Calculated properties

## GaSc2Au [Fm-3m]
HSE06 results
remark: doubtful
mean magnitude of the group velocity on the Fermi surface: 5.388 10⁵ m/s

## MgScZr2 [P4mm]
PBEsol results
intrinsic resistivity at 300 K: 86.2 micro-ohm cm

## chalcopyrite AgAlS2 [I-42d], at 0.5 GPa
r2SCAN results
volume change: -0.699 %

## Sn3CSi2 [Imm2]
HSE06 results
V/N: 24.5 A^3/atom

## BaCaO2 [P63/mmc]
r²SCAN+D3(BJ)-ATM results
εs: 17.5

## ScZrTaO6 [P4_2nm], -2.4% biaxial strain in the (001) plane
PBEsol results
remark: doubtful: two programs disagree under PBEsol
elastic strain energy: 15.80 meV atom⁻¹

## LuTaO4 [P2/c], +2.4% uniaxial strain along [010], other dimensions held
DD-RSH-CAM results
remark: doubtful: the step to a band edge, which was taken from another method's bands, may not hold here
calculated energy gap: 7.28 eV

## Sr4Zr3PbO12 [P-1]
HSE06+BSE results
refractive index at 589 nm including excitonic effects: 2.166

## Mg5PdZn [P4/mmm]
SG4 results
V/N: 19.8 A^3/atom

## ScInS3 [Cmc2_1]
r²SCAN+D3(BJ)-ATM+SOC results
formation energy from the elements: -1.52 eV per atom

## LuHfGe4 [Pm]
HSE06 results
average DOS within approximately ±0.2 eV of the Fermi level: 0.238 states/eV per atom

## monoclinic Cu2SiS3
HSE06 results
calculated energy gap: 2.52 eV
measured: band gap 2.56 eV (powder)

## Cu3Au-type VPt3, +1.5% uniaxial strain along [001]
WC results
remark: doubtful
mean magnitude of the group velocity on the Fermi surface: 2.416 10⁵ m/s

## MnAlSi [I4mm]
LDA+SOC results
remark: doubtful
electron effective mass: 0.96 m0

## Hf5Co3 [P4/mmm]
PBEsol results
average DOS within approximately ±0.2 eV of the Fermi level: 0.814 states/eV per atom
DOS spin polarization near EF: -11.94 %
modulus of rigidity (Hill average): 59.46 GPa
Young's modulus (Voigt–Reuss–Hill average): 158.0 GPa
single-crystal elastic constant C11: 259.6 GPa
single-crystal elastic constant C12: 106.1 GPa

## Au2Al [Cmc2_1]
PBEsol results
intrinsic resistivity at 300 K: 11.5 micro-ohm cm
measured: Au2Al (phase not stated): resistivity 13.1 μΩ cm

## Hf2SnPtS8 [P3m1]
r²SCAN+rVV10 results
V/N: 21.6 A^3/atom

## AlN, +1% uniaxial strain along [0001], other dimensions held
PBEsol+D3(BJ) results
elastic strain energy: 0.942 meV atom⁻¹
σ_uniaxial (tensile > 0): 3.582 GPa

## LiLu2NbO6 [R3]
HSE12s results
calculated lowest direct band-gap energy E_dir: 5.822 eV

## Nb3W2Mo [Amm2]
r2SCAN results
average DOS within approximately ±0.2 eV of the Fermi level: 0.643 states/eV per atom
unscreened plasma energy averaged over polarisation directions: 7.581 eV
direction-averaged ρλ: 7.263 10⁻¹⁶ Ω m²

## MgHf3N [Pm-3m]
PBEsol results
remark: without LO-TO splitting
maximum zone-center phonon frequency (no LO-TO splitting): 550 cm⁻¹

## GdLaON [P2/m]
SevenNet-l3i5 (machine-learned potential) results
compression modulus: 153 GPa

## LaPdSn2Si [I4mm]
r2SCAN results
average DOS within approximately ±0.2 eV of the Fermi level: 0.244 states/eV per atom

## ordered AgInSe1.5S0.5 [Pm], +2% uniaxial strain along [010]
r2SCAN results
remark: without LO-TO splitting
maximum zone-center phonon frequency (no LO-TO splitting): 340 cm⁻¹

## VSeCl [P2_1/m]
LDA results
remark: doubtful: the result may owe much to the strain of another method's geometry
magnetic moment: 0.06 μ_B/atom

## ordered HfTa0.5Nb0.5C2 [Pmm2]
LDA results
V/N: 11.4 A^3/atom

## CoAgSn4 [P4/mmm]
rMS-RPBEl results
V/N: 22.3 A^3/atom

## BaMgAlSn2 [I-4m2]
PBEsol results
softest optical mode frequency at q = 0 (negative if unstable): 47.05 cm⁻¹

## ordered Na0.5Li0.5O [P6_3/mmc]
PBEsol results
electron effective mass: 0.55 m0

## Sr2HfZrP4 [P2/m]
r2SCAN results
softest optical mode frequency at q = 0 (negative if unstable): 79.12 cm⁻¹

## V2TiWS8 [Pmm2]
r²SCAN+D3(BJ) results
unit-cell parameter a: 3.200 Å
unit cell dimension b: 12.05 Å
unit-cell parameter c: 5.573 Å
mass per unit volume: 4.561 g/cc
nearest-neighbor distance averaged over all atoms: 2.369 Å

## SnGe3 [R-3m], +3% uniaxial strain along [11-20]
PBEsol results
softest optical mode frequency at q = 0 (negative if unstable): 36.08 cm⁻¹